| Crystal | Space group | Case | experiment | Theory | Remark | Result |
|---|---|---|---|---|---|---|
| GaScCs2Te4 | C2, #5 | - | - | GGA-PBEsol | - | vt (polycrystal) 1.137 km s⁻¹; Debye temperature ΘD from the average sound velocity 109.9 K |
| CdCa4 | I4/m, #87 | - | - | GGA-PBEsol | - | min. optical phonon freq. at Γ (imag. as negative) 84.03 cm^-1 |
| AgY5 | P4/mmm, #123 | - | - | r²SCAN | - | DOS within ~0.2 eV of EF 1.512 states/eV per atom; free-carrier plasma energy averaged over all directions 3.266 eV; intraband plasma frequency ωp (E ∥ ab) 3.677 eV; ρ × λ (directional average) 13.83 10⁻¹⁶ Ω m²; ρ0λ within the basal plane 11.35 10⁻¹⁶ Ω m²; ρλ product along [001] 24.62 10⁻¹⁶ Ω m² |
| TiO2(B) | C2/m, #12 | +0.75% [001]/[010] shear strain | TiO2 (C2/m): highest zone-centre phonon 857 cm⁻¹ (nanostructure, Raman spectroscopy) | r²SCAN | without LO-TO splitting | highest-frequency Γ mode without LO–TO splitting 851 cm^-1 |
| Cu3Si | Pm-3m, #221 | - | - | GGA-PBEsol | - | DOS within ~0.2 eV of EF 0.288 states/eV per atom; mean Fermi velocity ⟨vF⟩ 9.669 10⁵ m/s |
| GaInBAs3 | Cm, #8 | - | - | r²SCAN | - | E_form -0.2 eV/atom |
| BiSnIn2Pd | P3m1, #156 | - | - | GGA-PBEsol | - | DOS within ~0.2 eV of EF 0.447 states/eV per atom |
| Mg2SnK2Te4 | C2/m, #12 | - | - | GGA-PBEsol | doubtful | hole effective mass (harmonic mean over directions) 0.542 m_e |
| Ga2Ru4Sc3Hf3 | I4/mmm, #139 | - | - | r2SCAN+D3(BJ) | - | volume per atom 17 Å³/atom |
| Tl3TeBr | C2/m | -3% biaxial strain in the (100) plane | - | SevenNet-l3i5 (machine-learned potential) | - | min. optical phonon freq. at Γ (imag. as negative) 14.67 cm^-1 |
| GaB4As3PSb | P1, #1 | ε = -2.4% along [100], all other strain components zero | - | r²SCAN | - | low-frequency dielectric constant 11 |
| BeMgSe2 | I-42d, #122 | - | - | GGA-PBEsol | - | stiffness matrix element C33 71.20 GPa; stiffness matrix element C44 38.61 GPa; νH 0.308; longitudinal acoustic velocity (polycrystalline average) 5.074 km s⁻¹; vt (polycrystal) 2.670 km s⁻¹; Debye temperature ΘD from the average sound velocity 322.1 K |